First-principles data

Task: estimate the PBE result for HfZr4Ti3Si8 (Pm).
Answer: cell length a 6.832 Å, lattice constant b 3.741 Å, c-axis lattice parameter 10.42 Å, mass density 5.683 g/cm³, average nearest-neighbour interatomic distance 2.558 Å and conventional unit-cell parameter β 90.23 °

Task: estimate the MACE-MPA-0 (machine-learned potential) result for ZrMn4Al8 (I4/mmm).
Answer: bulk elastic modulus 104 GPa

Q: What does PET-OMat-S (machine-learned potential) give for MoPt2Si3 (Pmc2_1) (+1% strain applied along the [100] axis)?
A: The strain energy Es is 0.840 meV per atom and the tension-positive uniaxial stress is 1.818 GPa.

Task: estimate the PET-OMAD-S (machine-learned potential) result for In7AlN8 (Pm) (+1% biaxial strain in the (001) plane, other dimensions held).
Answer: strain energy Es 2.906 meV per atom and avg. in-plane stress (+ = tension) 3.080 GPa

Q: What does PBE give for α-Li2O (ε_biax = +3.6% in the (110) plane, all other strains zero) (remark: doubtful: it includes the strain energy of another functional's geometry)?
A: The strain energy Es is 5.599 meV per atom.

Task: estimate the PET-MAD-S 1.6 (machine-learned potential) result for ZrPtGe (P4/nmm).
Answer: cell volume per atom 21.0 Å3/atom
Measurements on ZrPtGe (Pnma) find a volume of 16.91 Å³/atom (295 K, diffraction).

Task: estimate the HSE06@PBE result for RbAg2I3 (Cmcm).
Answer: calculated minimum direct band gap 3.176 eV

Task: estimate the PW91 result for delafossite PtCoO2.
Answer: formation energy from the elements -0.88 eV per atom

Task: estimate the PBE result for a 2D sheet of Cd2SSe.
Answer: average two-dimensional elastic modulus E2D 57.57 N/m

Task: estimate the GFN1-xTB (tight binding) result for Pb5SSeTe3 (I4mm) (-1.6% strain applied along the [001] axis).
Answer: cell volume per atom 27.7 Å3/atom

Q: What does PBE give for Sr2HfPbO6 (Fm-3m)?
A: The min. optical phonon freq. at Γ (imag. as negative) is -181.5 1/cm, the direction-averaged optical dielectric constant is 4.772, the n_avg (long-wavelength limit, mean over directions) is 2.184 and the birefringence Δn (ne − no) is 0.000.

Task: estimate the HSE06 result for ZrVN2 (P4/mmm).
Answer: largest local magnetic moment (spin contribution) 1.641 Bohr magnetons